Calculated properties

r²SCAN predicts that Ga4AlSb5 (Cm) (+1.5% uniaxial strain along [0001]) has a lattice constant a of 7.511 Å, a lattice constant b of 4.336 Å, a lattice constant c of 18.15 Å, a density of 5.187 g/cm³, a mean distance to the nearest neighbour of 2.665 Å and a shortest distance from Ga to its first shell of neighbours of 2.663 Å.
PBEsol gives 21R-SiC (R3m) (+2.25% shear strain between [1-100] and [0001]) a hole mass (harmonic mean over directions) of 0.620 m_e, an energy relative to the unstrained cell of 2.625 meV/atom and a shear stress of 3.611 GPa. Experimentally, SiC (6H, P63mc) has a hole mass of 1 m_e (p-type, Hall measurements).
r²SCAN+SOC predicts that Ta₄MoIr₃ (I4/mmm, No. 139) has a density of states within about 0.2 eV of the Fermi level of 0.882 states/eV per atom.
r²SCAN predicts that CaMgGe (P6̄2m, No. 189) (+0.8% uniaxial strain along [0001]) has a lattice constant a of 7.296 Å, a lattice constant c of 4.512 Å, a density of 3.281 g/cm³, a mean distance to the nearest neighbour of 2.894 Å, a shortest distance from Mg to its first shell of neighbours of 2.776 Å and a longest distance from Mg to its first shell of neighbours of 3.510 Å.
PET-OMat-S+D3(BJ) (machine-learned potential) gives C5H12Cl2N4OZn (P-1) a volume of 10 Å³/atom. Measurements on it find a volume of 11.14 Å³/atom (100 K, diffraction).
MACE-MPA-0 (machine-learned potential) predicts that Ca₂CuO₂Cl₂ (I4/mmm, No. 139) has a formation energy of -2.2 eV/atom.
DD-r²SCANH predicts that Rb₂FeF₅ (P4/mmm, No. 123) (+3% uniaxial strain along [001]) has a largest spin moment on one atom of 4.471 μB. Experiment gives unstrained Rb2FeF5 (Pnma) an ordered moment of 3.4 μB (for Fe, extrapolated to low temperature, non-collinear, neutron diffraction).
MS-PBEl gives Au₂SnSb (P4/mmm, No. 123) (-0.8% uniaxial strain along [110]) a theoretical band gap of 0.0 eV.
r²SCAN predicts that Cu3TeO3F3 (R3) has a volume of 12 Å³/atom.
r²SCAN predicts that Zr₆Ge₂N (P3̄1m, No. 162) (+1% biaxial strain in the (11-20) plane) has a density of states within about 0.2 eV of the Fermi level of 0.748 states/eV per atom, an energy relative to the unstrained cell of 1.673 meV/atom and a mean in-plane stress, positive in tension of 1.408 GPa.
r²SCAN+rVV10 gives Ca₃Mo₂O₇ (I4/mmm, No. 139) (on the lattice of Ca3Mn2O7) a theoretical band gap of 0.0 eV.
SevenNet-l3i5 (machine-learned potential) predicts that CdPt₂Al (P4/mmm, No. 123) has a formation energy of -0.8 eV/atom.